Simulation summary

compound; space group; case; method; atomic volume [A^3/atom]; measured
hexagonal ScB3O6; P63/m; -; r2SCAN; 12.9; -
trigonal Mn12NiCl26; P-3; -; r²SCAN+U; 22.9; -
rhombohedral Eu3NaO2F3; R3m; -; PBE; 16.4; -
NaBa2ZrN3; P4/nmm; no spin; r2SCAN; 18.9; -
rhombohedral NiPbSr3O6; R-3c; -; r²SCAN+U; 14.1; -
monoclinic TaCuCs2S4; C2; -; r²SCAN+rVV10; 30.0; -
Tl2AgTaS4; C2; -; r²SCAN+rVV10; 26.5; Tl2AgTaS4 (P21/c): volume = 25.83 Å³/atom (diffraction)
trigonal AlSiP; P3m1; -; r2SCAN; 20.5; -
trigonal Be2CaN2; P-3m1; -; PBE; 9.2; Be2CaN2 (I4/mcm): volume = 10.64 Å³/atom (diffraction)
orthorhombic V2NaO5; Cmcm; -; r²SCAN+U; 14.0; V2NaO5 (Pmmn): volume = 12.25 Å³/atom (295 K, diffraction)
hexagonal Co6LiGe4P2; P6/mmm; -; PBE; 12.4; -
rhombohedral Cs2MgTe2O6; R-3m; -; r2SCAN; 19.0; -
rock-salt rubidium iodide; -; -; HSE06; 51.7; volume = 49.47 Å³/atom (diffraction)
BiVI5Br; Cc; -; r²SCAN+rVV10; 37.9; -
RbMnF5; P4/m; -; r²SCAN+U; 16.3; -
monoclinic SrGeV2O8; C2/m; -; r2SCAN; 13.7; -